DFT-r2SCAN predicts that SrCeN2 [R-3m] has an electric field gradient (EFG) Vzz at nitrogen nuclei of 0.86 ×10²¹ V/m², a quadrupole asymmetry parameter for nitrogen of 0.00, an absolute value of the nuclear quadrupole coupling constant of nitrogen of 0.425 MHz and a highest pure quadrupole resonance frequency of nitrogen of 0.319 MHz. DFT-r2SCAN predicts that Y2Ni5Pt5 [Pmmm] has a per-atom electron population of the occupied Y(4d) states of 2.0, an occupied Y 4d band center relative to the Fermi level of -3.09 eV, a per-atom electron population of the occupied Ni(3d) states of 8.8, an occupied Ni 3d band center relative to the Fermi level of -1.81 eV, a per-atom electron population of the occupied Pt(5d) states of 9.0 and an occupied Pt 5d band center relative to the Fermi level of -3.48 eV. DFT-r2SCAN predicts that AgPd(CO3)2 [P-1] has a band-gap shift per unit pressure of -32.1 meV/GPa, a theoretical volume deformation potential of the band gap aV of 2.39 eV, a theoretical dE_g^dir/d ln V of 2.18 eV, a normalized volume derivative of the magnetic moment, (V/M)(dM/dV) of -0.15 and a bulk modulus of 74.4 GPa. DFT-r2SCAN gives K3MnO3Se [R3c] a C11 of 49.7 GPa, a C12 of 19.1 GPa, a C13 of 19.9 GPa, a C33 of 35.9 GPa, a C44 of 14.2 GPa and a C14 of 1.2 GPa. DFT-r2SCAN predicts that CoAuS2 [P2/c] has a C46 of 0.3 GPa. DFT-r2SCAN predicts that Li6Gd(BO3)3 [P21/c] has an electric field gradient (EFG) Vzz at gadolinium nuclei of 9.14 ×10²¹ V/m², a quadrupole asymmetry parameter for gadolinium of 0.31, an absolute value of the nuclear quadrupole coupling constant of gadolinium of 281 MHz and a highest pure quadrupole resonance frequency of gadolinium of 142 MHz. DFT-r2SCAN predicts that Sc4Ir3In [P4/mmm] has an unscreened Drude ħω_p of 4.37 eV, a minimum principal-axis bare plasma energy ħω_p,min of 3.78 eV, an energy of the lowest-lying plasmon of 13.22 eV, a quasi-static Q_LSPR (−ε1/ε2) at 633 nm of 0.35, a solar absorptance at zero transmittance of 43 % and a VLT (10 nm film) of 46 %. DFT-r2SCAN predicts that Y2Ni2Zn [Immm] has a bare plasma frequency ωpl of 3.89 eV, a root-mean-square Fermi velocity of 4.38 ×10⁵ m/s, a ρ0λ product of 15.0 ×10⁻¹⁶ Ω m², a min. plasma freq. of 2.83 eV, a largest principal value of ωp of 5.33 eV and a ρ × λ (best axis) of 8.93 ×10⁻¹⁶ Ω m². DFT-r2SCAN predicts that ScNbFe4 [F-43m] has a magnetization of 0.99 T and a Fermi-level spin polarization of 18 %. In experiments on Sc0.5Nb0.5Fe2 (alloy, P63/mmc), the saturation moment per atom is 0.1433 μB (4 K, magnetometry). DFT-r2SCAN gives Nb4MoRu3 [Pmmm] (remark: metallic, and in good metals electrons carry most of the heat) a Pugh's ductility index (B/G) of 3.11, a compressional wave velocity of 5.88 km s⁻¹, a shear-wave speed cs of 2.79 km s⁻¹, an average sound velocity of 3.14 km s⁻¹, a T_Debye of 371 K and a κL,min of 1.0 W/mK. r2SCAN+rVV10 predicts that Sc(OH)Br2·5H2O [P-1] has a hole mass 7° off [01−1] of 5.7 m_e and a hole effective mass at 12° from the a axis of 19 m_e. DFT-r2SCAN gives NaErP4O12 [P21/c] a per-atom electron population of the occupied Er(5d) states of 1.1, a normalized first moment of the occupied Er 5d projected density of states about the VBM of -3.57 eV, a per-atom electron population of the occupied P(3p) states of 1.1, a normalized first moment of the occupied P 3p projected density of states about the VBM of -5.59 eV, a per-atom electron population of the occupied O(2p) states of 5.0 and a normalized first moment of the occupied O 2p projected density of states about the VBM of -2.73 eV. r2SCAN+U gives MgNi2O4 [Pnma] a V/N of 9 Å³ per atom. r2SCAN+U shifted to the HSE06 gap gives Ga2UCl6 [P21/c] a RI at 589 nm (along b) of 1.88, a refractive index (589 nm, nearly ⊥ ab plane) of 1.90 and a 589 nm refractive index along an indicatrix axis inclined at 5° to a of 1.92. DFT-r2SCAN gives Ti2MnNiRh2Al2 [P-4m2] an average Bader volume of Ti of 9.1 Å^3, an average Bader volume of Mn of 14.9 Å^3, an average Bader volume of Ni of 15.4 Å^3, an average Bader volume of Rh of 22.1 Å^3 and an average Bader volume of Al of 6.5 Å^3. DFT-r2SCAN predicts that Ir2FeAl [Fm-3m] has a real relative permittivity (n² − k²) at 633 nm of 18 and an imaginary dielectric function ε2(633 nm) of 22. DFT-r2SCAN predicts that BaScO(AsO4) [C2/c] has an absolute value of the nuclear quadrupole coupling constant of scandium of 71.6 MHz, a highest pure quadrupole resonance frequency of scandium of 15.2 MHz, an electric field gradient (EFG) Vzz at arsenic nuclei of 1.78 ×10²¹ V/m², a quadrupole asymmetry parameter for arsenic of 0.27, an absolute value of the nuclear quadrupole coupling constant of arsenic of 13.4 MHz and a highest pure quadrupole resonance frequency of arsenic of 6.79 MHz. DFT-r2SCAN predicts that La5Cu2Zn5 [C2/m] has a V/N of 25 Å³ per atom. DFT-r2SCAN predicts that YScGe [P-62m] has a bare plasma frequency ωpl of 1.84 eV, a root-mean-square Fermi velocity of 2.89 ×10⁵ m/s, a ρ0λ product of 46.2 ×10⁻¹⁶ Ω m², a min. plasma freq. of 1.36 eV, a largest principal value of ωp of 2.53 eV and a ρ × λ (best axis) of 24.8 ×10⁻¹⁶ Ω m². DFT-HSE06 predicts that LiY(CO3)2 [C2/c] has a theoretical smallest direct band-gap energy Eg,dir of 7.07 eV and a theoretical Eg^SOC of 6.78 eV. r2SCAN+rVV10 predicts that PbTe [Cmcm] has an electron effective mass along b of 0.085 m_e, an a-axis electron effective mass of 0.66 m_e and an electron effective mass along c of 1.6 m_e. When PbTe (halite, Fm-3m) is measured, the electron mass is 0.21 m_e (density-of-states). DFT-r2SCAN predicts that CaCuZnSn2 [I-4m2] has a per-atom electron population of the occupied Cu(3d) states of 9.8, an occupied Cu 3d band center relative to the Fermi level of -3.24 eV, a per-atom electron population of the occupied Zn(3d) states of 10, an occupied Zn 3d band center relative to the Fermi level of -7.95 eV, a per-atom electron population of the occupied Sn(5s) states of 1.6 and an occupied Sn 5s band center relative to the Fermi level of -7.96 eV. r2SCAN+rVV10 gives Tl3Bi3NpS8 [R-3m] a valence-band hole effective mass within the ab plane of 0.41 m_e and a hole effective mass along c of 0.70 m_e. DFT-r2SCAN gives Pd2CuBi [Fm-3m] a rigidity modulus of 13.6 GPa, an E-modulus of 39.5 GPa, a Poisson's ratio ν of 0.45, a crystallographic density Dx of 11.9 g cm⁻³, a bulk modulus of 129 GPa and a Ranganathan–Ostoja-Starzewski anisotropy index of 8.7. DFT-r2SCAN gives Ag2SnF7 [C2/c] a per-atom electron population of the occupied Ag(4d) states of 9.6, a normalized first moment of the occupied Ag 4d projected density of states about the VBM of -1.49 eV, a per-atom electron population of the occupied Sn(5s) states of 0.6, a normalized first moment of the occupied Sn 5s projected density of states about the VBM of -7.53 eV, a per-atom electron population of the occupied Sn(5p) states of 0.7 and a normalized first moment of the occupied Sn 5p projected density of states about the VBM of -5.16 eV. r2SCAN+U+rVV10 predicts that CrO(AsO4) [P21/c] has an electron density-of-states effective mass of 6.7 m_e, an effective DOS Nc (T = 300 K) of 4.4e+20 cm^-3, an energy offset of the next same-spin conduction band of 0.00 eV, an energy separation to the opposite-spin conduction band minimum of 0.78 eV, a hole mass of 6.3 m_e and a hole density-of-states effective mass of 6.2 m_e. DFT-r2SCAN predicts that Sr6RhPt2 [P-31m] has a wavelength of the reflectance dip of 420 nm and a reflectance at the dip of 33 %. r2SCAN+U+rVV10 gives CuMg5Cl12 [C2/m] a theoretical band gap of 1.3 eV. DFT-r2SCAN gives SrRh2Sn2 [I4/mmm] a mean Bader charge on strontium atoms of 1.42 e, a mean Bader charge on rhodium atoms of -0.75 e and a mean Bader charge on tin atoms of 0.04 e. DFT-r2SCAN predicts that Ca2PtN2 [I4/mmm] has a magnetization M of 0.0 μB per atom. r2SCAN shifted to the HSE06 gap gives Ca2Ti6O11N2 [Cm] a 589 nm refractive index along an indicatrix axis inclined at 3° to a of 2.22, a RI at 589 nm (along b) of 2.30 and a refractive index (589 nm, nearly ⊥ ab plane) of 2.42. DFT-r2SCAN gives AuTi2S4 [Fd-3m] an imaginary dielectric function ε2 (interband only) at 0.5 eV of 10, an imaginary dielectric function ε2 (interband only) at 0.75 eV of 17, an imaginary dielectric function ε2 (interband only) at 1 eV of 11, an imaginary dielectric function ε2 (interband only) at 1.25 eV of 9.1, an imaginary dielectric function ε2 (interband only) at 1.5 eV of 9.0 and an imaginary dielectric function ε2 (interband only) at 2 eV of 11.